When CaMg2Zn3P4 [P-3m1] is calculated with r²SCANh, the magnetic moment per atom is 0.0 μ_B/atom.
We ran r²SCAN on Sc2RuZn5 [Pn-3m] and found that its shear modulus is 26 GPa and its modulus of elasticity in tension is 72 GPa.
When CoGaLuO4 [R3m, no. 160] is calculated with r²SCAN+U, the site magnetic moment (max.) is 2.52 μ_B and the magnetisation μ0M is 0.00 T.
We ran r²SCAN+U on Fe3O4 (iron(II,III) oxide) [Imma, no. 74] and found that its formation energy per atom is -1.7 eV per atom. In experiments on Fe3O4 (cubic, Fd-3m), the formation enthalpy is -1118 kJ/mol.
When TiCl3 (titanium trichloride) [Pnnm, no. 58] is calculated with PBE, the formation energy per atom is -1.6 eV per atom. In experiments on TiCl3 (trigonal), the formation enthalpy is -732 kJ/mol, or -1.9 eV/atom.
When Cu2InS4Tl [I-4, no. 82] is calculated with r²SCAN, the magnetic moment per atom is 0.0 μ_B/atom.
When Cl2Pb2Te [P-3m1, no. 164] is calculated with HSE06, the theoretical band gap Eg is 2.0 eV.
We ran r²SCAN on BeFe2Si2 [I4mm, no. 107] and found that its magnetic moment per atom is 0.0 μ_B/atom.
We ran LDA on Ag3PO4 (silver phosphate) [Cmc21, no. 36] and found that its magnetic moment per atom is 0.0 μ_B/atom.
When Fe(OH)2F [Cc] is calculated with r²SCAN, the theoretical band gap Eg is 2.1 eV.
We ran r²SCAN+D4 on AlCLaO [P4/nmm, no. 129] and found that its average volume per atom is 18 Å^3/atom.
When ordered K0.2Li0.8Br [P21, no. 4] is calculated with r²SCAN, the average volume per atom is 28 Å^3/atom.
We ran r²SCAN on F6K2PdRh [P4/m, no. 83] and found that its average volume per atom is 15 Å^3/atom.
We ran r²SCAN on Co2As [P-62m] and found that its average volume per atom is 12 Å^3/atom. When it is measured, the volume is 12.40 Å³/atom (diffraction).
When BaS5Si2 [P-421c, no. 114] is calculated with r²SCAN, the average volume per atom is 32 Å^3/atom.
When NH4SiBr3 [R3c] is calculated with r²SCAN+rVV10, the average volume per atom is 19 Å^3/atom.
When Cl5ScSr [P21/c, no. 14] is calculated with r²SCAN, the theoretical lowest direct bandgap is 3.83 eV.
We ran r²SCAN on BInTi [R-3m, no. 166] and found that its formation energy per atom is -0.6 eV per atom.
We ran the RPA on formation and cohesion (on PBEsol's orbitals) on B2S4Sr [R-3, no. 148] and found that its RPA cohesive energy is 4.41 eV per atom and its formation energy in the random phase approximation is -1.10 eV per atom.
We ran r²SCAN on LiS2Sn [R-3m, no. 166] and found that its ρ_calc is 4.05 g cm⁻³, its decomposition energy ΔEd (compound minus competing phases) is 97 meV per atom, its cohesion energy is 3.50 eV per atom and its Fermi-level density of states is 0.35 per eV per atom.
When In2Ti3W15 [P4/mmm, no. 123] is calculated with r²SCAN, the average volume per atom is 16 Å^3/atom.
We ran r²SCAN+U+rVV10 on MnO4ScTi [C2/m, no. 12] and found that its ρ_calc is 4.23 g cm⁻³.
We ran r²SCAN on CaInPt2 [Pmma, no. 51] and found that its formation energy per atom is -0.8 eV per atom.
We ran GW (G0W0 from r²SCAN) on Li2HfO3 (lithium hafnate) [C2/c, no. 15] and found that its theoretical band gap Eg is 6.9 eV.
We ran r²SCAN on Cs2HgS2 [I4/mmm] and found that its formation energy per atom is -1.0 eV per atom.
We ran r²SCAN on Na2CO3 [C2/m] and found that its ρ_calc is 2.61 g cm⁻³, its decomposition energy ΔEd (compound minus competing phases) is -234 meV per atom and its cohesion energy is 4.92 eV per atom. In the lab, it shows a density of 2.53 g/cm³ (specific gravity) and a cohesive energy of 2809.5 kJ/mol (enthalpy of atomisation at 298 K).
We ran HSE06 on Sb2Se2S [Pnma] and found that its theoretical lowest direct bandgap is 1.69 eV. Experiment gives Sb2Se2S (alloy, Pnma) a band gap of 1.25 eV (nanostructure, optical absorption).
When Bi3Cl2NaO4 [Amm2, no. 38] is calculated with HSE06+D3, the average volume per atom is 18 Å^3/atom.
When CrSiTe3 (chromium silicon telluride) [R-3, no. 148] is calculated with r²SCAN+rVV10, the site magnetic moment (max.) is 3.20 μ_B, the magnetisation μ0M is 0.25 T and the FM stabilisation energy against the most favourable competing order is 1 meV per magnetic atom. When CrSiTe3 (R-3) is measured, the ordered moment is 2.8 μB (rhombohedral van der Waals layered, single crystal, for Cr, 2 K, isothermal magnetization) and the saturation moment per atom is 0.6 μB (layered van der Waals honeycomb, single crystal, 2 K, isothermal magnetization).
When FeAlO2(OH)2 [Fdd2] is calculated with r²SCAN+U, the formation energy per atom is -2.0 eV per atom.
We ran r²SCAN on AsMnNa [P4/nmm, no. 129] and found that its theoretical lowest direct bandgap is 1.31 eV.
When BKO8S2 [P-4, no. 81] is calculated with r²SCAN, the ρ_calc is 2.49 g cm⁻³, the decomposition energy ΔEd (compound minus competing phases) is 88 meV per atom and the cohesion energy is 4.66 eV per atom.